DFT-r2SCAN run on ZrO2 (zirconium oxide) (P4_2/nmc, #137), +1% uniaxial strain along [001] finished: length of lattice vector a = 3.598 Å, cell parameter along the c axis = 5.280 Å, mass density = 5.988 g/cc, average nearest-neighbor distance = 2.070 Å, shortest O–X distance (X in the first shell) = 2.070 Å, longest center-to-vertex distance in the O coordination polyhedron = 2.070 Å; vs expt.: unstrained ZrO2 (tetragonal, P42/nmc): a = 5.11 Å (face-centred fluorite-type cell), density = 6.1 g/cm³ (high-temperature form)
DFT-r2SCAN run on Cu2AlBS4 (I-4, #82) finished: length of lattice vector a = 5.122 Å, cell parameter along the c axis = 9.851 Å, mass density = 3.767 g/cc, average nearest-neighbor distance = 2.073 Å
DFT-r2SCAN run on PbCd2SeTe2 (Cm) finished: length of lattice vector a = 15.44 Å, lattice constant b = 4.539 Å, cell parameter along the c axis = 6.641 Å, mass density = 5.830 g/cc, average nearest-neighbor distance = 2.783 Å, lattice parameter β (conventional cell) = 110.3 deg
DFT-r2SCAN run on Hg3ZnS2Te2 (Pmm2) finished: length of lattice vector a = 4.307 Å, lattice constant b = 4.368 Å, cell parameter along the c axis = 12.22 Å, mass density = 7.127 g/cc, average nearest-neighbor distance = 2.610 Å, shortest S–X distance (X in the first shell) = 2.432 Å
DFT-r2SCAN run on GaAl2P3 (gallium aluminum phosphide) (Imm2, #44), at 8 GPa finished: length of lattice vector a = 3.771 Å, lattice constant b = 11.31 Å, cell parameter along the c axis = 5.325 Å, mass density = 3.168 g/cc, average nearest-neighbor distance = 2.307 Å, shortest P–X distance (X in the first shell) = 2.307 Å
DFT-r2SCAN run on Co3GeAl2 (P4/mmm, #123) finished: length of lattice vector a = 2.856 Å, cell parameter along the c axis = 8.480 Å, mass density = 7.285 g/cc, average nearest-neighbor distance = 2.442 Å
DFT-HSE06 run on vacancy-ordered double perovskite Cs2HfCl6 finished: length of lattice vector a = 10.67 Å, mass density = 3.588 g/cc, average nearest-neighbor distance = 2.751 Å; vs expt.: a = 10.299 Å (12 K, powder X-ray diffraction), density = 3.9 g/cm³ (single crystal)
HSE06+D3 run on SO2 (P21), at 6 GPa finished: length of lattice vector a = 3.587 Å, lattice constant b = 4.080 Å, cell parameter along the c axis = 5.764 Å, mass density = 2.571 g/cc, average nearest-neighbor distance = 1.424 Å, shortest O–X distance (X in the first shell) = 1.423 Å; vs expt.: SO2 (phase not stated) at ambient pressure: density = 1.928 g/cm³ (82 K)
DFT-r2SCAN run on ordered Ga0.5Al0.5As (P3m1, #156), +1% biaxial strain in the (0001) plane finished: length of lattice vector a = 4.040 Å, cell parameter along the c axis = 6.565 Å, mass density = 4.413 g/cc, average nearest-neighbor distance = 2.467 Å, shortest Ga–X distance (X in the first shell) = 2.466 Å, longest center-to-vertex distance in the Ga coordination polyhedron = 2.475 Å
DFT-r2SCAN run on CsAuSe3 (cesium gold selenide) (C2/c, #15) finished: length of lattice vector a = 6.623 Å, lattice constant b = 13.79 Å, cell parameter along the c axis = 7.713 Å, mass density = 5.710 g/cc, average nearest-neighbor distance = 2.644 Å, lattice parameter β (conventional cell) = 110.6 deg; vs expt.: a = 6.483, b = 13.789, c = 7.651 Å (single crystal, single-crystal X-ray diffraction, on the paper's own axes)
DFT-r2SCAN run on ordered Ga0.25Al0.75N (C2/m, #12), -1% biaxial strain in the (001) plane finished: length of lattice vector a = 9.484 Å, lattice constant b = 2.859 Å, cell parameter along the c axis = 5.027 Å, mass density = 5.106 g/cc, average nearest-neighbor distance = 2.011 Å, shortest N–X distance (X in the first shell) = 1.996 Å
DFT-HSE06 run on Cd2ZnTe3 (cadmium zinc telluride) (P3m1, #156), -0.5% biaxial strain in the (0001) plane finished: length of lattice vector a = 4.514 Å, cell parameter along the c axis = 11.21 Å, mass density = 5.647 g/cc, average nearest-neighbor distance = 2.746 Å, shortest Zn–X distance (X in the first shell) = 2.661 Å, longest center-to-vertex distance in the Zn coordination polyhedron = 2.727 Å